Calculated properties

| crystal | space group | system | functional | remark | result | experiment |
|---|---|---|---|---|---|---|
| Mg6SSe3Te2 | P3m1 | - | PET-OMat-S+D3(BJ) (machine-learned potential) | - | average volume per atom 27.4 Å³/atom | - |
| AgAuCu2Sn4 | P3m1 | - | PBE | - | density 8.725 g cm⁻³; average nearest-neighbour interatomic distance 2.688 Å; a-axis lattice constant 4.303 Å; length of lattice vector c 10.76 Å; mean Ag-site bond distance (CN = 8) 2.878 Å | - |
| tungsten molybdenum nitride WMo3N2 | P-4m2 | P-4m2 order with 50% unlike pairs | LDA | - | DOS near E_F (about ±0.4 eV) 0.611 states/eV per atom; energy relative to the Pmm2 ordering -1.057 meV per atom | - |
| Al-Cu compound AlCu | Pmmn | +3.6% biaxial strain in the (010) plane | PBE | - | largest Al–ligand distance in the first coordination shell 2.980 Å; ε_⊥ (normal to the (010) plane) -5.039 % | - |
| Na6O2BrI | P4/mmm | -0.5% biaxial strain in the (100) plane | PBE+D4 | - | effective mass of electrons 0.29 m_0 | - |
| Al5P3As2 | R3m | - | GFN1-xTB (tight binding) | - | incompressibility 69 GPa | - |
| bismuth ruthenium iron oxide Bi2RuFeO6 | R3 | - | PBE | not the ground state | DOS near E_F (about ±0.2 eV) 0.690 states/eV per atom; maximum local spin moment 3.454 Bohr magnetons | - |
| Li-Pd-Au compound Li2PdAu | Fm-3m | - | r2SCAN+rVV10 | - | DOS near E_F (about ±0.2 eV) 0.213 states/eV per atom; average Fermi velocity 11.08 10⁵ m/s | - |
| Mo-Os-Hg-Zn compound MoOsHgZn | P4mm | at 8 GPa | PBEsol | - | average volume per atom 14.9 Å³/atom | - |
| CaMn2SbBi | P3m1 | - | PBEsol | - | maximum local spin moment 3.773 Bohr magnetons | - |
| X1-Lu2SiO5 | - | - | PBE | - | a-axis lattice constant 9.124 Å; unit cell dimension b 6.597 Å; length of lattice vector c 6.692 Å; density 7.671 g cm⁻³; average nearest-neighbour interatomic distance 1.848 Å; angle between the a and c axes of the conventional cell 100.1 ° | a = 8.987, b = 6.706, c = 6.595 Å (X-ray diffraction, on the paper's own axes); Lu2SiO5 (C2/c): density 7.35 g/cm³ (single crystal) |
| hafnium cobalt nickel silicide Hf2CoNi3Si4 | C222 | - | PBE | - | net magnetic moment μ 0.10 μB per atom | - |